Computed values

Q: What does SevenNet-0+D3(BJ) (machine-learned potential) give for AlSc<sub>2</sub>N<sub>3</sub> (No. 139) (uniaxial strain ∥ [110]: +3%, transverse dimensions constant)?
A: The strain energy is 11.80 meV per atom and the uniaxial stress (tension positive) is 11.22 GPa.

Task: estimate the HSE06@PBE result for HgCd<sub>2</sub>S<sub>3</sub> (No. 156).
Answer: theoretical band-gap energy 1.16 eV

Q: What does mBJ give for InScAl2O6 (Imm2)?
A: The electron effective mass is 0.60 m_e.

Task: estimate the r2SCAN meta-GGA result for PbAl<sub>2</sub> (No. 225).
Answer: volume per atom 26.7 Å^3/atom

Task: estimate the revPBE result for cubic perovskite cesium lead bromide (uniaxial strain ε = +2.4% along [110]).
Answer: electron effective mass 0.24 m_e

Q: What does DFT (PBEsol) give for ZnCdMgO<sub>3</sub> (No. 156)?
A: The volume per atom is 10.7 Å^3/atom.

Task: estimate the revTPSS result for WC-type VN (P-6m2) (remark: doubtful).
Answer: electronic density of states near the Fermi level (within about 0.2 eV) 0.129 states/eV per atom

In experiments on K2S3 (Cmc21), a = 7.309, b = 9.914, c = 7.473 Å (diffraction, on the paper's own axes). In experiments on unstrained K2S3 (Cmc21), the density is 2.1 g/cm³.
Task: estimate the DFT (PBEsol) result for potassium trisulfide (No. 36) ((001) in-plane biaxial strain of +1.5%).
Answer: lattice parameter along the a axis 7.271 Å, lattice parameter b 10.15 Å, length of lattice vector c 7.210 Å, crystallographic density D<sub>x</sub> 2.176 g/cm3, nearest-neighbor distance averaged over all atoms 2.512 Å and shortest bond length from K to its first coordination sphere 3.109 Å

Task: estimate the HSE03 result for MnP<sub>2</sub>O<sub>7</sub> (No. 176) (in the ferromagnetic phase).
Answer: largest local spin magnetic moment μ<sub>spin</sub> 2.890 μB

Q: What does SevenNet-l3i5 (machine-learned potential) give for ThCN (No. 12) ((100) in-plane biaxial strain of +2%)?
A: The volume per atom is 17.3 Å^3/atom.

Q: What does DFT (PBE) give for TiHfGeSi<sub>3</sub> (No. 5) ((010) in-plane biaxial strain of -2.4%)?
A: The lattice parameter along the a axis is 4.877 Å, the lattice parameter b is 8.630 Å, the length of lattice vector c is 4.938 Å, the crystallographic density D<sub>x</sub> is 7.032 g/cm3, the nearest-neighbor distance averaged over all atoms is 2.559 Å and the shortest bond length from Ge to its first coordination sphere is 2.552 Å.

Q: What does DFT (PBE) give for ScAlN2 (P4/mmm)?
A: The ΔE<sub>f</sub> is -1.41 eV per atom.

Task: estimate the HSE06 hybrid DFT result for tetragonal molybdenum dioxide (relaxed from the rutile structure).
Answer: largest local spin magnetic moment μ<sub>spin</sub> 1.963 μB

Task: estimate the r2SCAN meta-GGA result for HfGeSiN<sub>4</sub> (No. 8) ((001) in-plane biaxial strain of -2.4%).
Answer: theoretical band-gap energy 2.06 eV

Q: What does DFT (PBE) give for Cu<sub>2</sub>Mn (No. 62) (uniaxial strain ε = +1.5% along [100])?
A: The magnetic moment is 0.00 Bohr magnetons per atom.

Experiment gives unstrained BaS2 (C2/c) a volume of 29.04 Å³/atom (diffraction).
Q: What does PET-OMAD-S+D3(BJ) (machine-learned potential) give for barium disulfide (No. 15) ((001) in-plane biaxial strain of +1%)?
A: The volume per atom is 27.5 Å^3/atom.

Q: What does MACE-MPA-0+D3(BJ) (machine-learned potential) give for Zr<sub>2</sub>BiCsO<sub>6</sub> (No. 123)?
A: The C<sub>44</sub> is 13.64 GPa.

Task: estimate the r2SCAN meta-GGA result for Fe<sub>4</sub>MnV (No. 187) (remark: doubtful).
Answer: largest local spin magnetic moment μ<sub>spin</sub> 3.499 μB

Task: estimate the DFT (PBEsol) result for wurtzite CdTe (P63mc).
Answer: frequency of the lowest Γ-point optical mode (negative values denote imaginary frequencies) 26.63 cm⁻¹

Q: What does PBE+D3(BJ) give for MoReS2Se2 (P-6m2)?
A: The volume per atom is 18.6 Å^3/atom.

Task: estimate the DFT (PBEsol) result for Hf2CoNiSi2 (R3m).
Answer: magnetic moment 0.10 Bohr magnetons per atom

Q: What does PET-OMAD-S (machine-learned potential) give for TiHfSe<sub>4</sub> (No. 115)?
A: The volume per atom is 21.9 Å^3/atom.

Q: What does DFT (PBE) give for Pb<sub>2</sub>Ni<sub>4</sub>K (No. 140)?
A: The largest local spin magnetic moment μ<sub>spin</sub> is 0.000 μB.

Q: What does PET-OMat-S (machine-learned potential) give for AgCu3As4S4 (Pm)?
A: The frequency of the lowest Γ-point optical mode (negative values denote imaginary frequencies) is 31.61 cm⁻¹.